Compound & Space group & Case & expt. & Method & V/N [Å3/atom] \\
\hline
EuIrGe$_2$ & R$\bar{3}$m & - & - & PBEsol & 19.1 \\
AuGa & Pnma & - & volume = 17.14 Å³/atom (diffraction) & r2SCAN & 17.7 \\
CsRbSrSe$_2$O$_8$ & R3m & - & - & WC & 16.9 \\
ordered CrTe$_{1.25}$Se$_{0.75}$ & R3 & - & - & r²SCAN+rVV10 & 22.7 \\
MgCd$_2$WO$_6$ & R3 & pressure: 5 GPa & - & OFR2 & 11.2 \\
ordered LiIn$_{0.5}$Al$_{0.5}$Se$_2$ & I$\bar{4}$ & - & - & PET-OMat-S (machine-learned potential) & 25.3 \\
Al8P3As4Sb & Pm & - & - & AM05 & 22.8 \\
Ga$_2$Te$_5$ & I4/m & - & - & PET-OMAD-S+D3(BJ) (machine-learned potential) & 27.8 \\
InGa$_3$PBi$_3$ & Pmm2 & - & - & r2SCAN & 30.2 \\
Mo$_2$RuNi & Pmmm & - & - & HSE06 & 13.6 \\
CdIn$_2$Se$_4$ & I422 & - & - & PBEsol & 25.8 \\
WRuAl2 & Amm2 & - & - & r²SCAN+SOC & 14.5 \\
half-Heusler TiNiSb & - & - & volume = 16.92 Å³/atom (diffraction) & HSE06 & 17.0 \\
BaPt$_2$In$_2$ & I4/mmm & - & - & r2SCAN & 24.3 \\
YSc$_2$InN$_4$ & Pmmm & - & - & r2SCAN & 12.6 \\
ordered In$_{0.25}$Al$_{0.25}$Ga$_{0.5}$Te$_{0.25}$Se$_{0.75}$ & Cm & - & - & rVV10 & 28.6 \\